Calculated properties

* Ba$_2$V$_3$O$_9$ in P2$_1$: PBE+U volume 16 Å³/atom [measured: volume 14.70 Å³/atom (diffraction)]
* ScInGa$_2$O$_6$ in R3, under biaxial strain of -0.75% in the (0001) plane: PBEsol volume 11 Å³/atom
* Ru$_2$Cu$_5$Al$_5$ in R3, under biaxial strain of +1% in the (0001) plane: PET-OMat-S (machine-learned potential) volume 14 Å³/atom
* HfW2TiO8 in P2/m, +2.4% biaxial strain in the (001) plane: r2SCAN volume 12 Å³/atom
* tetragonal BiOCl in P4/nmm, ε_[001] = -2%, uniaxial: LDA volume 17 Å³/atom [measured: unstrained BiOCl (P4/nmm): volume 18.59 Å³/atom (diffraction)]
* Zn$_3$S$_2$Te in P3m1: Stillinger-Weber (force field) volume 23 Å³/atom
* InGaPSb in R3m: PBEsol volume 27 Å³/atom
* GeSnO4 in P63: PBEsol volume 20 Å³/atom